We ran LDA (VWN)+SOC on hcp Ru (0001) (space group P63/mmc) (4.3 Å thick) and found that its mean density of states in a window of roughly ±0.2 eV centred on E_F is 1.315 states/eV per atom.
When a F atom occupying an O lattice site (F_{O}) (site 7 of 8) in NbWTi2O8 (space group Pm) (12.5% F doping) is calculated with DFT (r2SCAN), the mean density of states in a window of roughly ±0.4 eV centred on E_F is 0.473 states/eV per atom.
When a neutral missing Sb atom (V_{Sb}) in TaRuSb (space group F-43m) (24-atom supercell, elemental reference states) is calculated with DFT-PBE (remark: doubtful: it includes the strain energy of another functional's geometry), the defect formation energy is 4.88 eV.
We ran HSE06@PBE on MgSiO3 (100) (space group C2/m) (18.5 Å thick) and found that its calculated bandgap is 6.42 eV. In the lab, bulk MgSiO3 (enstatite, Pbca) shows a band gap of 8.8 eV (300 K, normal-incidence specular reflectance).
When InGaSSe (space group P3m1) is calculated with PET-MAD-S 1.6+D3(BJ) (machine-learned potential), the formation energy is -0.70 eV/atom.
We ran AM05 on PtCu5 (100) (space group C2/m) (20.9 Å thick) and found that its E_vac − E_F is 4.38 eV.
When a sheet of CdTiCl6 (space group C2) (2 layers) is calculated with LAK, the electron affinity (EA) is 5.84 eV.
We ran PBE+D3(BJ) on Bi2Sb4Se6Te3 (space group C2/m) (remark: doubtful: the gap is so narrow that the bands may be inverted) and found that its CBM effective mass is 0.12 m0.
When a sheet of ordered GaTe0.5Se0.5 (space group P-3m1) (3 ML) is calculated with PBEsol+D3, the cleaving energy is 0.33 J/m2.
We ran hybrid DFT (HSE06) on Ga3SbAs2 (11-20) (space group P3m1) (8.4 Å thick) and found that its electron affinity (EA) is 3.72 eV.
We ran DFT-PBE on ordered TiSi0.5Ge0.5 (space group C2/m) and found that its mean density of states in a window of roughly ±0.2 eV centred on E_F is 0.546 states/eV per atom and its mean carrier speed at the Fermi energy is 3.360 10⁵ m/s.
We ran DFT-PBEsol on FeB-type TiSi (100) (space group Pnma) (9.7 Å thick) and found that its mean density of states in a window of roughly ±0.2 eV centred on E_F is 0.563 states/eV per atom.
We ran PW91 on the (11-20) surface of Cd4HgTe5 (space group R3m) (9.2 Å film) and found that its E_vac − E_VBM is 5.15 eV.
We ran DFT-PBE on SrMgO2 (space group Pnma) and found that its formation energy is -2.61 eV/atom.
We ran hybrid DFT (HSE06) on BaSrHfSnO6 (space group I-4) and found that its calculated bandgap is 5.81 eV.
We ran DFT (r2SCAN) on Fe3Co2Al (110) (space group P4/mmm) (7.9 Å thick) and found that its calculated bandgap is 0.00 eV.
We ran DFT-PBE on a neutral missing Ga atom (V_{Ga}) (site 1 of 2) in InGa2Al3N6 (space group Cm) (supercell of 36 atoms) and found that its mean outward relaxation of the nearest neighbours around the defect is 0.204 Å and its maximum host-atom displacement is 0.285 Å.
We ran HSE06@PBE on a (0001) film of Si3N4 (about 7 Å thick, with Sb for the outermost N) and found that its E_vac − E_VBM is 5.73 eV.
We ran DFT-PBEsol on cubic BAs (110) (space group F-43m) (10.1 Å thick) and found that its E_vac − E_VBM is 5.15 eV.
We ran DFT-PBE on the (110) surface of RhPtAl2 (space group P4/mmm) (8.8 Å film) and found that its E_vac − E_F is 4.75 eV.
When Sr3Ca4La (space group Im-3m) is calculated with DFT-PBEsol, the volume is 43.0 Å3/atom.
We ran r2SCAN+D4 on Se (110) (space group Pbam) (7.2 Å thick) (remark: doubtful) and found that its mean density of states in a window of roughly ±0.2 eV centred on E_F is 0.414 states/eV per atom.
When CoNiCu (11-20) (space group P3m1) (4.9 Å thick) is calculated with DFT-PBEsol, the surface formation energy is 2.47 J/m2.
We ran DFT-PBEsol on the (10-10) surface of Fe2Si (space group P-3m1) (10.1 Å film) and found that its avg. NN distance r_NN is 2.342 Å, its slab thickness between the outermost nuclei is 8.994 Å and its shortest interatomic distance is 2.318 Å.
We ran DFT (LDA) on a sheet of BN (space group P-6m2) (4 ML) (remark: doubtful) and found that its electron affinity (EA) is 1.97 eV. As measured, BN (cubic, F-43m) has an electron affinity of -0.3 eV.
We ran DFT-PBE on In (space group R-3m) and found that its mean density of states in a window of roughly ±0.2 eV centred on E_F is 0.504 states/eV per atom and its mean carrier speed at the Fermi energy is 11.72 10⁵ m/s.
We ran PBE0@PBE on tetragonal CsAuI3 perovskite (remark: doubtful: the step to a band edge, which was taken from another method's bands, may not hold here) and found that its calculated bandgap is 1.14 eV. Measurements on it find a band gap of 1.06 eV (powder, optical absorption edge).
We ran r2SCAN+D4 on the (110) surface of Cu4Zn (space group I4/m) (4.1 Å film) and found that its E_vac − E_F is 4.19 eV.
When a neutral missing O atom (V_{O}) (4-fold site) in YAP (YAlO3) (supercell of 40 atoms) is calculated with HSE06+D3(BJ)-ATM, the calculated largest gap near E_F is 3.612 eV and the calculated gap between the highest occupied and lowest unoccupied levels is 3.612 eV.
We ran DFT-PBE on ordered Sn0.5Si0.5O2 (010) (space group Cmmm) (16.3 Å thick) and found that its avg. NN distance r_NN is 1.860 Å, its slab thickness between the outermost nuclei is 15.42 Å and its shortest interatomic distance is 1.758 Å.
When Sc2GaN3 (10-10) (space group P-3m1) (5.4 Å thick) is calculated with DFT-PBEsol, the surface formation energy is 2.14 J/m2.
We ran DFT (LDA) on a sheet of InSbSTe2 (space group R3m) (1 layer) (remark: doubtful) and found that its electron affinity (EA) is 5.37 eV.